ScCuSi in P63/mmc, +1.6% biaxial strain in the (0001) plane, other dimensions held by DFT-PBEsol (remark: without LO-TO splitting) => highest-frequency Γ mode without LO–TO splitting 338 1/cm
Al4S4TeSe in Cm, -3% biaxial strain in the (100) plane by rVV10 (remark: without LO-TO splitting) => highest-frequency Γ mode without LO–TO splitting 494 1/cm
Pb2CGe in P-4m2 by DFT-PBEsol (remark: without LO-TO splitting) => highest-frequency Γ mode without LO–TO splitting 436 1/cm
La2MnO4 in I4/mmm by DFT-PBEsol (remark: not the ground state; without LO-TO splitting) => highest-frequency Γ mode without LO–TO splitting 457 1/cm
TiWAu in P-3m1 by PET-OMAD-S (machine-learned potential) (remark: without LO-TO splitting) => highest-frequency Γ mode without LO–TO splitting 274 1/cm
BeOsSn in I4mm by DFT-PBEsol (remark: without LO-TO splitting) => highest-frequency Γ mode without LO–TO splitting 446 1/cm
BaLaS2F in P4/nmm, -0.5% biaxial strain parallel to (100) by revPBE0 (remark: without LO-TO splitting) => highest-frequency Γ mode without LO–TO splitting 376 1/cm
InGaAl2P4 in P-42m, +1.6% uniaxial strain along [001] by DFT-r2SCAN (remark: without LO-TO splitting) => highest-frequency Γ mode without LO–TO splitting 421 1/cm
RbGaBr3 in C2/m by DFT-r2SCAN (remark: without LO-TO splitting) => highest-frequency Γ mode without LO–TO splitting 311 1/cm
Sc2ZnGeO6 in R3, [11-20], [1-100] shear strain component = +3.6% by DFT-PBEsol (remark: without LO-TO splitting) => highest-frequency Γ mode without LO–TO splitting 651 1/cm
ordered CuGaS0.5Te1.5 in C2, +2% biaxial strain parallel to (001) by DFT-r2SCAN (remark: without LO-TO splitting) => highest-frequency Γ mode without LO–TO splitting 284 1/cm
PbTe in P6_3/mmc, -0.8% [11-20] uniaxial strain by DFT-HSE06 (remark: without LO-TO splitting) => highest-frequency Γ mode without LO–TO splitting 108 1/cm [expt.: unstrained PbTe (Fm-3m): highest zone-centre phonon 31.7 cm⁻¹ (a transverse optical mode, at 300 K)]